Computed values

Crystal; Space group; Case; Functional; Calculated energy gap [eV]; experimental value
SrHfSi2O7; Cmcm; -; HSE12; 6.79; -
triclinic BeAl2Te3Se; P1; -1.5% strain applied along the [100] axis; DFT (r2SCAN); 2.10; -
orthorhombic MgZnPtO4; Imma; -; hybrid DFT (HSE06); 2.70; -
orthorhombic Sc5Al3N8; Immm; -; r2SCAN+D3(BJ)-ATM; 0.85; -
cubic Zn2Si; Fm-3m; -; OFR2; 0.00; -
SrLuCuS3; Cmcm; -; WC; 1.24; -
SbS2; C2; -; DFT (LDA); 0.57; -
cubic diamond (C); -; +1.2% strain applied along the [111] axis; DD-r2SCANH; 5.55; C (diamond, Fd-3m): band gap 5.47 eV (undoped)
baddeleyite-type HfO2; -; [001], [010] shear strain component = +3.38%; evGW@r2SCAN; 6.45; unstrained HfO2 (monoclinic, P21/c): band gap 5.8 eV
tetragonal Ag2ScBO4; I-4; -; DD-r2SCANH+SOC; 3.11; -
tetragonal MgZnO2; P4/mmm; m/n superlattice, m = 3, n = 3; DFT (PBEsol); 1.78; MgZnO2 (alloy, P63mc): band gap 4.5 eV (film)
trigonal KNaSbH; P3m1; -; optB88-vdW; 0.83; -